* FeW3B4 (space group Pc): DFT (PBEsol) volume per atom 9.8 Å^3/atom
* BaAgSbSe3 (space group P21/m): DFT (PBEsol) volume per atom 27.1 Å^3/atom
* BaTiV2O8 (space group C2/m): DFT (PBEsol) volume per atom 15.2 Å^3/atom
* monoclinic Co2Nb2TiHfSi4 (space group Cm): BEEF-vdW volume per atom 14.5 Å^3/atom
* rhombohedral TiHfCd2O6 (space group R3): hybrid DFT (HSE06) volume per atom 12.5 Å^3/atom
* tetragonal Ni4PtSc5 (space group P4/mmm): DFT (PBEsol) volume per atom 15.7 Å^3/atom
* NiCuSb2 (space group P-3m1): PET-MAD-S 1.6 (machine-learned potential) volume per atom 18.2 Å^3/atom [measured: volume 18.26 Å³/atom (diffraction)]
* rhombohedral Bi2Te3 (space group R-3m): SevenNet-0+D3(BJ) (machine-learned potential) volume per atom 33.5 Å^3/atom [measured: volume 33.87 Å³/atom (diffraction)]
* trigonal Cd6SrRa2As6 (space group P-31m): DFT (r2SCAN) volume per atom 28.0 Å^3/atom
* orthorhombic ordered In0.5Ga0.5N (space group Pmc21): DFT (PBEsol) volume per atom 13.3 Å^3/atom
* rhombohedral Al4Co3 (space group R3m): DFT (PBEsol) volume per atom 12.8 Å^3/atom
* Ti3Ta3GeSi2 (space group P-62m): vdW-DF2 volume per atom 16.9 Å^3/atom